Q: What does B3LYP give for La2O2Te in I4/mmm?
A: The volume per atom is 23 Å^3/atom.
In experiments on it, the volume is 22.26 Å³/atom (diffraction).

Task: estimate the CAM-B3LYP result for pyrophanite (MnTiO3) in R-3 (on the r2SCAN+U structure).
Answer: computed smallest direct gap 6.73 eV

Q: What does PBE+D3 give for Tl6SeI4 in No. 128?
A: The volume per atom is 37 Å^3/atom.
In the lab, it shows a volume of 37.04 Å³/atom (diffraction).

Q: What does r2SCAN0 give for xenotime TbPO4 (remark: without LO-TO splitting)?
A: The highest phonon wavenumber at q = 0 (without LO–TO splitting) is 1097 cm⁻¹.
Measurements on it find a highest zone-centre phonon of 1048 cm⁻¹ (295 K, micro-Raman).

Task: estimate the HSEsol result for WTe2 in Pmn21.
Answer: net magnetic moment μ 0.0 μB/atom

Task: estimate the DFT (PBEsol) result for t-ZrO2.
Answer: static εr 52
Experimentally, it has a static permittivity of 26 (tetragonal, ceramic, 298 K, at 100 kHz).

Task: estimate the revPBE, Reuss's bound, as under hydrostatic pressure result for BaFeSi4O10 in P4/ncc.
Answer: compression modulus 71 GPa
In experiments on it, the bulk modulus is 62 GPa (gillespite I (tetragonal), single crystal, isothermal, static compression).

Task: estimate the revTPSS result for c-BN.
Answer: E_form -1.2 eV atom⁻¹
When it is measured, the formation enthalpy is -266.1 kJ/mol (cubic (c-BN), 298 K).

Q: What does BLYP give for Ni3Sn-type Sc3In?
A: The unit-cell parameter a is 6.464 Å and the lattice parameter c is 5.285 Å.
In experiments on it, a = 6.42, c = 5.18 Å (X-ray diffraction).

Task: estimate the r2SCAN0 result for andradite garnet Ca3Fe2Si3O12.
Answer: computed smallest direct gap 5.51 eV

Task: estimate the HSE06+D3 result for ilmenite-type NiTiO3 (remark: D3 may have made this false; without LO-TO splitting).
Answer: highest phonon wavenumber at q = 0 (without LO–TO splitting) 738 cm⁻¹
Experiment gives it a highest zone-centre phonon of 705 cm⁻¹ (powder, Raman spectroscopy).

Q: What does MS2 give for CsTa3O6(SeO3)2 in No. 164?
A: The E_form is -2.2 eV atom⁻¹.

Q: What does hybrid DFT (HSE06) give for K2Si2O5 in No. 9?
A: The E_form is -2.6 eV atom⁻¹.
Measurements on it find a formation enthalpy of -2508.7 kJ/mol, or -2.889 eV/atom (monoclinic, 298 K).

Task: estimate the r2SCAN0 result for Ti2InC MAX phase (remark: the same as without the splitting, since it is a metal in r²SCAN0).
Answer: maximum phonon frequency at Γ with the non-analytical term correction 654 cm⁻¹

Q: What does vdW-DF2 give for Ba3Zr2S7 in P42/mnm?
A: The computed bandgap is 1.0 eV.
Measurements on Ba3Zr2S7 (P42/mnm) find a band gap of 1.28 eV (single crystal, 295 K, photoluminescence peak).

Q: What does DFT (r2SCAN) give for OsO4 in No. 15?
A: The E_coh is 4.87 eV atom⁻¹.